Computed values

MACE-MPA-0 (machine-learned potential) run on Ta2V3C2N3 (P-6m2, #187) (remark: without LO-TO splitting) finished: highest optical phonon frequency at Γ = 585 cm⁻¹
hybrid DFT (HSE06) run on MoAl2Cu (Pmmm, #47) (remark: without LO-TO splitting) finished: highest optical phonon frequency at Γ = 329 cm⁻¹
HSE06+D3(BJ) run on Y4Se3SCl4 (Fmm2, #42), shear strain of +1.5% between the [100] and [001] directions (remark: without LO-TO splitting) finished: highest optical phonon frequency at Γ = 291 cm⁻¹
DFT (PBEsol) run on ordered Mg0.5Zn0.5O (P-3m1, #164) (remark: without LO-TO splitting) finished: highest optical phonon frequency at Γ = 645 cm⁻¹
HSE06+D3(BJ) run on Cu2Bi2O2SSe (P4mm), +2.4% uniaxial strain along [001], other dimensions held (remark: without LO-TO splitting) finished: highest optical phonon frequency at Γ = 454 cm⁻¹
DFT (PBEsol) run on Ga4AlPAs4 (R3m, #160), -2.25% isotropic strain within the (0001) plane (remark: without LO-TO splitting) finished: highest optical phonon frequency at Γ = 436 cm⁻¹
DFT (r2SCAN) run on Sc4S4TeSe (Imm2, #44) (remark: without LO-TO splitting) finished: highest optical phonon frequency at Γ = 372 cm⁻¹
MACE-MPA-0 (machine-learned potential) run on Cd2Zn2S3Te (R3m) (remark: without LO-TO splitting) finished: highest optical phonon frequency at Γ = 298 cm⁻¹
DFT (r2SCAN) run on FeSi-type RuSi (P213), -1.5% uniaxial strain along [001] (remark: without LO-TO splitting) finished: highest optical phonon frequency at Γ = 450 cm⁻¹
DFT (PBEsol) run on Ir2Cu2Rh (C2/m) (remark: doubtful: it relaxed to a cell whose proportions differ from the given one's by over 8%; without LO-TO splitting) finished: highest optical phonon frequency at Γ = 268 cm⁻¹
DFT (PBEsol) run on BaRuAs (P4/nmm, #129), +2% isotropic strain within the (001) plane (remark: without LO-TO splitting) finished: highest optical phonon frequency at Γ = 257 cm⁻¹
PET-MAD-S 1.6 (machine-learned potential) run on HfNb5 (C2/m, #12), at the lattice parameters of TiNb5 (remark: without LO-TO splitting) finished: highest optical phonon frequency at Γ = 193 cm⁻¹
DFT (PBEsol) run on Ir3Zn (I4/mmm, #139) (remark: without LO-TO splitting) finished: highest optical phonon frequency at Γ = 226 cm⁻¹
DFT (PBEsol) run on CdAl4As4S (R3m, #160), -0.75% isotropic strain within the (0001) plane (remark: without LO-TO splitting) finished: highest optical phonon frequency at Γ = 449 cm⁻¹
DFT (r2SCAN) run on Ga5AlP4Bi2 (Pmm2, #25) (remark: without LO-TO splitting) finished: highest optical phonon frequency at Γ = 403 cm⁻¹
DFT (r2SCAN) run on SbNO (Cc, #9), -0.5% isotropic strain within the (001) plane (remark: without LO-TO splitting) finished: highest optical phonon frequency at Γ = 884 cm⁻¹
DFT (r2SCAN) run on CsBiS2 (R-3m) (remark: without LO-TO splitting) finished: highest optical phonon frequency at Γ = 252 cm⁻¹
DFT (PBEsol) run on HfZrRh2P2 (R3m) (remark: without LO-TO splitting) finished: highest optical phonon frequency at Γ = 298 cm⁻¹
DFT (r2SCAN) run on copper indium oxide (R-3m, #166), at the lattice parameters of CuTlO2 (remark: without LO-TO splitting) finished: highest optical phonon frequency at Γ = 586 cm⁻¹; vs experiment: unstrained CuInO2 (3-layer polytype, R-3m): highest zone-centre phonon = 678 cm⁻¹ (powder, Raman)
DFT (PBEsol) run on Ti2TaMo3 (Cmmm, #65), -1% [100] uniaxial strain (remark: without LO-TO splitting) finished: highest optical phonon frequency at Γ = 259 cm⁻¹
hybrid DFT (HSE06) run on aluminium tantalate (F-43m, #216), at the lattice parameters of AlVO4 (remark: without LO-TO splitting) finished: highest optical phonon frequency at Γ = 1271 cm⁻¹
PET-OMAD-S (machine-learned potential) run on potassium dichloroiodate(I) (P63/mmc, #194) (remark: without LO-TO splitting) finished: highest optical phonon frequency at Γ = 288 cm⁻¹
DFT (PBEsol) run on HfNbPd (P4/nmm, #129) (remark: without LO-TO splitting) finished: highest optical phonon frequency at Γ = 227 cm⁻¹
DFT (PBEsol) run on K2CdTe2 (Ibam, #72) (remark: without LO-TO splitting) finished: highest optical phonon frequency at Γ = 160 cm⁻¹
HISS+SOC run on 2H-BaNiO3 (P63/mmc) (remark: without LO-TO splitting) finished: highest optical phonon frequency at Γ = 701 cm⁻¹
DFT (PBEsol) run on CdZn2S2Se (I-4m2, #119) (remark: without LO-TO splitting) finished: highest optical phonon frequency at Γ = 307 cm⁻¹
DFT (PBEsol) run on SrSnCl6 (Fm-3m, #225) (remark: without LO-TO splitting) finished: highest optical phonon frequency at Γ = 328 cm⁻¹
DFT (PBEsol) run on Al7P3As4 (R3m, #160) (remark: without LO-TO splitting) finished: highest optical phonon frequency at Γ = 451 cm⁻¹
DFT (PBEsol) run on AlGa3AsSb3 (Pmm2, #25) (remark: without LO-TO splitting) finished: highest optical phonon frequency at Γ = 330 cm⁻¹
vdW-DF3-opt2 run on CaN2Cl2 (C2/m) (remark: without LO-TO splitting) finished: highest optical phonon frequency at Γ = 2358 cm⁻¹
r2SCAN+D3(BJ) run on InSbSe3 (Cmc21), +3% uniaxial strain along [100] (remark: without LO-TO splitting) finished: highest optical phonon frequency at Γ = 220 cm⁻¹
PET-OMAD-S (machine-learned potential) run on In4BiSb2Se (I-42m, #121), -1% isotropic strain within the (100) plane (remark: without LO-TO splitting) finished: highest optical phonon frequency at Γ = 178 cm⁻¹